* GaAlSb2 [P-4m2], +2.25% biaxial strain in the (001) plane: DFT-LDA mean atomic volume 29 A^3/atom
* HfNbCN [P3m1]: PET-MAD-S 1.6 (machine-learned potential) mean atomic volume 11 A^3/atom
* tetragonal BaNi2As2: PET-OMat-S (machine-learned potential) mean atomic volume 20 A^3/atom
* Sc2In [P6_3/mmc]: DFT (PBEsol) mean atomic volume 22 A^3/atom
* alpha-calcium: DFT (r2SCAN) mean atomic volume 43 A^3/atom; vs lab value: volume = 43.93 Å³/atom (298 K, diffraction)
* rutile tin dioxide [P4_2/mnm], -3% biaxial strain in the (001) plane: DFT (PBEsol) mean atomic volume 12 A^3/atom; vs lab value: unstrained SnO2 (P42/mnm): volume = 11.92 Å³/atom (diffraction)
* antifluorite magnesium germanide, at 1.5 GPa: DFT (PBE) mean atomic volume 21 A^3/atom
* CuAgAl2S4 [I-4]: PET-OMAD-S (machine-learned potential) mean atomic volume 19 A^3/atom
* hexagonal magnesium diboride, -1% uniaxial strain along [11-20]: RPBE mean atomic volume 10 A^3/atom; vs lab value: unstrained MgB2 (P6/mmm): volume = 9.68 Å³/atom (diffraction)
* hcp rhenium: LAK mean atomic volume 15 A^3/atom; vs lab value: volume = 14.71 Å³/atom (diffraction)
* CaPb3Se4 [Pm-3m]: PET-OMAD-S (machine-learned potential) mean atomic volume 28 A^3/atom
* CdTl2Te4 [I-4]: DFT (PBE) mean atomic volume 38 A^3/atom
* B2NP [Amm2], -4.5% uniaxial strain along [100]: PBE+D3 mean atomic volume 10 A^3/atom
* CaRu2P2 [I4/mmm]: DFT-LDA mean atomic volume 15 A^3/atom
* NaTl-type lithium aluminide, +3% uniaxial strain along [111]: PW91 mean atomic volume 17 A^3/atom
* TiSiN [I-4m2]: PET-OMAD-S (machine-learned potential) mean atomic volume 11 A^3/atom
* CaGaGeH [P3m1]: PET-OMAD-S (machine-learned potential) mean atomic volume 17 A^3/atom; vs lab value: volume = 17.90 Å³/atom (diffraction)
* Cu3Au-type Pt3Sn, +1% biaxial strain in the (001) plane: DFT (r2SCAN) mean atomic volume 16 A^3/atom; vs lab value: unstrained Pt3Sn (Pm-3m): volume = 16.00 Å³/atom (diffraction)
* TiMoCu2 [P-6m2]: EAM (force field) (remark: doubtful: it relaxed to a cell whose proportions differ from the given one's by over 8%) mean atomic volume 15 A^3/atom
* wurtzite zinc oxide [P6_3mc], -1% uniaxial strain along [0001]: Tersoff (force field) mean atomic volume 12 A^3/atom; vs lab value: unstrained ZnO (P63mc): volume = 11.90 Å³/atom (293 K, diffraction)
* indium triphosphide [R-3m]: PBE+rVV10L mean atomic volume 20 A^3/atom; vs lab value: volume = 19.79 Å³/atom (diffraction)
* rocksalt indium nitride [Fm-3m]: DFT (PBEsol) mean atomic volume 13 A^3/atom; vs lab value: InN (P63mc): volume = 15.39 Å³/atom (diffraction)
* GeSiC2 [R3m], +0.8% biaxial strain in the (0001) plane: SCAN mean atomic volume 12 A^3/atom
* zincblende zinc sulfide, -1.5% biaxial strain in the (001) plane: DFT (PBE) mean atomic volume 20 A^3/atom; vs lab value: unstrained ZnS (F-43m): volume = 19.78 Å³/atom (diffraction)
* K [Im-3m], -2.4% biaxial strain in the (110) plane: DFT (PBEsol) mean atomic volume 69 A^3/atom; vs lab value: unstrained K (Im-3m): volume = 72.23 Å³/atom (78 K, diffraction)
* B1 strontium selenide: DFT-LDA mean atomic volume 29 A^3/atom; vs lab value: volume = 30.23 Å³/atom (diffraction)
* antifluorite sodium selenide, +0.5% biaxial strain in the (111) plane: PBE+D3(BJ) mean atomic volume 25 A^3/atom; vs lab value: unstrained Na2Se (Fm-3m): volume = 26.31 Å³/atom (diffraction)
* L1₁-ordered PtCu, +1.5% uniaxial strain along [0001]: SevenNet-0 (machine-learned potential) mean atomic volume 14 A^3/atom
* silver [Fm-3m], at 1.5 GPa: DFT (PBEsol) mean atomic volume 16 A^3/atom; vs lab value: Ag (Fm-3m) at ambient pressure: volume = 17.05 Å³/atom (293 K, diffraction)
* KMgSb [P4/nmm]: DFT-LDA mean atomic volume 29 A^3/atom; vs lab value: volume = 31.65 Å³/atom (diffraction)
* xenotime yttrium phosphate [I4_1/amd]: DFT (PBEsol) mean atomic volume 12 A^3/atom; vs lab value: volume = 11.87 Å³/atom (diffraction)
* ZnCdS2 [P-4m2]: DFT-LDA mean atomic volume 21 A^3/atom